Computed values

Crystal & Symmetry & Case & experiment & Method & Average volume per atom [A^3/atom] \\
\hline
NaCrSi2O6 & C2/c & - & volume 10.50 Å³/atom (297 K, diffraction) & r2SCAN+U & 10.5 \\
Ag2SnTe2Se & Cmc21 & - & - & r2SCAN meta-GGA & 31.6 \\
CuHg2GaTe4 & I-42m & - & - & r2SCAN+rVV10 & 30.7 \\
cubic intermetallic NbZn & Fd-3m & - & - & r2SCAN meta-GGA & 15.8 \\
hexagonal potassium molybdenum telluride KMo3Te3 & P63/m & - & - & r2SCAN+rVV10 & 26.4 \\
Nd3TaO4Cl6 & P63/m & - & - & r2SCAN+rVV10 & 19.6 \\
tetragonal copper mercury indium selenide CuHg2InSe4 & I-42m & - & - & r2SCAN+rVV10 & 26.5 \\
Ca2BiCrO6 & P21/c & - & - & r2SCAN+U & 12.2 \\
triclinic actinium indium aluminum antimonide AcIn3Al8Sb12 & P1 & - & - & HSEsol & 30.7 \\
hexagonal intermetallic TbNiAl & P-62m & - & volume 18.21 Å³/atom (diffraction) & r2SCAN meta-GGA & 18.0 \\
Au2PbP2 & Cmcm & - & volume 20.64 Å³/atom (diffraction) & r2SCAN meta-GGA & 21.2 \\
orthorhombic Ga2BaB2O7 & Cmcm & - & volume 12.36 Å³/atom (diffraction) & r2SCAN+rVV10 & 12.2 \\
trigonal HgPbB4C16N16 & P-3m1 & - & - & HSE06+D3 & 17.2 \\
tetragonal Si2BP & I-42d & - & - & HSE06 hybrid DFT & 15.1 \\
GdBN2 & R-3c & - & - & r2SCAN meta-GGA & 11.5 \\
tetragonal thallium lanthanum hafnium oxide TlLaHfO4 & P4/nmm & - & - & r2SCAN+rVV10 & 15.8 \\
monoclinic AlNdGe2O7 & P21/c & - & - & HSE06 hybrid DFT & 12.2 \\
orthorhombic lanthanum telluride LaTe3 & Cmcm & - & - & rev-vdW-DF2 & 32.1 \\
monoclinic calcium aluminum germanide Ca2Al2Ge3 & C2/m & - & - & r2SCAN meta-GGA & 23.6 \\
cubic yttrium scandium oxide YSc3O6 & Ia-3 & - & - & HSE06 hybrid DFT & 12.6 \\
B2 NiMn & Pm-3m & - & volume 13.23 Å³/atom (diffraction) & r2SCAN meta-GGA & 12.4 \\
BaInAs & P4/nmm & - & - & r2SCAN meta-GGA & 35.3 \\
defect chalcopyrite Ga2CdSe4 & I-4 & - & volume 25.28 Å³/atom (diffraction) & HSEsol & 25.2 \\
hexagonal intermetallic PtZnGa & P63/mmc & - & - & r2SCAN meta-GGA & 14.9 \\
La16LuBi15O48 & R3 & - & - & B3LYP & 18.3 \\
Li8Hg & I4/mmm & - & - & r2SCAN meta-GGA & 19.1 \\
monoclinic AgCeP4O12 & P21/c & - & - & r2SCAN+U & 13.4 \\
cubic lithium scandium nitride LiSc32N32 & P-43m & non-spin-polarized & - & r2SCAN meta-GGA & 11.3 \\
tetragonal copper magnesium gallium selenide CuMg2GaSe4 & I-42m & - & - & r2SCAN meta-GGA & 24.0 \\
MgIn2Te4 & I-4 & - & - & HSE06+D3 & 33.3 \\
o-Zr3N4 & - & - & Zr3N4 (I-43d): volume 10.94 Å³/atom (diffraction) & r2SCAN meta-GGA & 11.8 \\
monoclinic Ti4Zr12MgBa15O48 & Cm & - & - & r2SCANh & 14.2 \\